DFT results

C15 yttrium dialuminide; r²SCAN; volume 20.2 Å³ per atom
Mn2NiAl in P4/mmm; GGA-PBE; volume 11.9 Å³ per atom
LiH2(BH4) in Fdd2; HSE; volume 8.9 Å³ per atom
Be4PO2N3 in Cmc21; r²SCAN; volume 7.4 Å³ per atom
RbMnSb in P4/nmm; GGA-PBE; volume 31.8 Å³ per atom [observed: volume 31.60 Å³/atom (diffraction)]
CsCuAu$_2$S$_2$ (cesium copper gold sulfide) in Cmcm; r²SCAN+rVV10; volume 26.4 Å³ per atom
Rb$_2$Na$_2$CdBi$_2$ intermetallic in R$\bar{3}$m; GGA-PBE; volume 44.4 Å³ per atom
BeAlBO4 in #24; r²SCAN; volume 7.9 Å³ per atom